Calculated properties

Within GFN1-xTB (tight binding), Pb6SSeTe4 (space group Cm, #8) (-3% (100) biaxial strain) is found to have an average volume per atom of 28.0 Å3/atom.
CoTi7 (space group Pm-3, #200) was studied in EAM (force field), where its average volume per atom equals 17.2 Å3/atom.
Within GAM, ZrHf2SiO8 (space group P-42m, #111) is found to have an average volume per atom of 10.7 Å3/atom.
Within SevenNet-0 (machine-learned potential), Ru7Ni (space group Fm-3m) is found to have an average volume per atom of 13.7 Å3/atom.
HgBeGe2N4 (space group C222, #21) was studied in DFT (r2SCAN), where its average volume per atom equals 16.1 Å3/atom.
Within DFT-PBEsol, In3Pt7 (space group C2/m, #12) ([010] axis strained uniaxially by -1.6%) is found to have an average volume per atom of 16.2 Å3/atom.
CuTmGe (space group P63mc, #186) ([11-20] axis strained uniaxially by -1.2%) was studied in DFT-PBEsol, where its average volume per atom equals 18.3 Å3/atom.
Within DFT (r2SCAN), CdAu2SiTe4 (space group I-42m, #121) is found to have an average volume per atom of 30.9 Å3/atom.
CuSnBaSe3 (space group P21/m, #11) was studied in MACE-MPA-0 (machine-learned potential), where its average volume per atom equals 28.4 Å3/atom.
CaSiP2O8 (space group C2/c) (-2.4% uniaxial strain along [001]) was studied in DFT-PBEsol, where its average volume per atom equals 11.0 Å3/atom.
Al6Cu2NiPt (space group P3m1, #156) was studied in GAM, where its average volume per atom equals 15.0 Å3/atom.
In the lab, unstrained CdAl2Se4 (I-4) shows a volume of 25.20 Å³/atom (diffraction). defect chalcopyrite CdAl2Se4 (space group I-4) (+1.6% biaxial strain in the (001) plane) was studied in SevenNet-0+D3(BJ) (machine-learned potential), where its average volume per atom equals 25.5 Å3/atom.
Within DFT (r2SCAN), Pt6CoCr (space group P4mm, #99) is found to have an average volume per atom of 14.7 Å3/atom.
In the lab, V2O5 (Pmmn) shows a volume of 12.65 Å³/atom (diffraction). orthorhombic V2O5 (space group Pmmn, #59) was studied in rev-vdW-DF2, where its average volume per atom equals 12.7 Å3/atom.
Sc4Se4TeS (space group C2/m, #12) was studied in rev-vdW-DF2, where its average volume per atom equals 24.5 Å3/atom.
Fe4Au2Pt (space group Cmmm, #65) was studied in EAM (force field), where its average volume per atom equals 13.2 Å3/atom.
Within MACE-MPA-0 (machine-learned potential), Sn2CdNa6 (space group C2/m, #12) is found to have an average volume per atom of 29.6 Å3/atom.
Al4CuIr2 (space group R-3m, #166) (+1% (0001) biaxial strain) was studied in DFT (r2SCAN), where its average volume per atom equals 14.8 Å3/atom.
Measurements on SnCoCu2S4 (I-42m) find a volume of 19.63 Å³/atom (diffraction). Within DFT-PBEsol, SnCoCu2S4 (space group Fmm2, #42) is found to have an average volume per atom of 18.6 Å3/atom.
Within PET-OMat-S (machine-learned potential), CdCoFe14 (space group Cmmm, #65) (+2.4% (001) biaxial strain) is found to have an average volume per atom of 12.5 Å3/atom.
As measured, Mg2GeO4 (Fd-3m) has a volume of 10.01 Å³/atom (diffraction). Within PET-OMat-S (machine-learned potential), spinel Mg2GeO4 is found to have an average volume per atom of 10.4 Å3/atom.
Pb3CdTe4 (space group R-3m) (-1.2% biaxial strain in the (0001) plane) was studied in hybrid DFT (HSE06), where its average volume per atom equals 32.5 Å3/atom.
Within PET-OMat-S (machine-learned potential), CrTi2HfN4 (space group Cmmm) (-1% uniaxial strain along [010]) is found to have an average volume per atom of 9.9 Å3/atom.
PtCoIrTi (space group F-43m, #216) was studied in MACE-MPA-0 (machine-learned potential), where its average volume per atom equals 14.3 Å3/atom.
Experiment gives K3SiTe3 (C2/m) a volume of 37.13 Å³/atom (diffraction). K3SiTe3 (space group C2/m, #12) was studied in hybrid DFT (HSE06), where its average volume per atom equals 38.2 Å3/atom.
PtSn2Te6 (space group P-3m1, #164) (-1.2% (10-10) biaxial strain) was studied in rev-vdW-DF2, where its average volume per atom equals 28.6 Å3/atom.
Lu2Br5 (space group P21/m, #11) ([010] axis strained uniaxially by +1.5%) was studied in rVV10, where its average volume per atom equals 28.7 Å3/atom.
Al3CuAgNi3 (space group Pmm2, #25) was studied in DFT (r2SCAN), where its average volume per atom equals 12.8 Å3/atom.
GaPtSc2 (space group P4/mmm, #123) was studied in DFT (LDA), where its average volume per atom equals 17.2 Å3/atom.
Within DFT (r2SCAN), NiPSiO (space group Pmc21, #26) is found to have an average volume per atom of 14.4 Å3/atom.
Within DFT-PBEsol, Ca3PtPd8 (space group R-3m) is found to have an average volume per atom of 17.8 Å3/atom.
Within DFT-PBEsol, HfNiSi3 (space group Cmmm) is found to have an average volume per atom of 14.6 Å3/atom.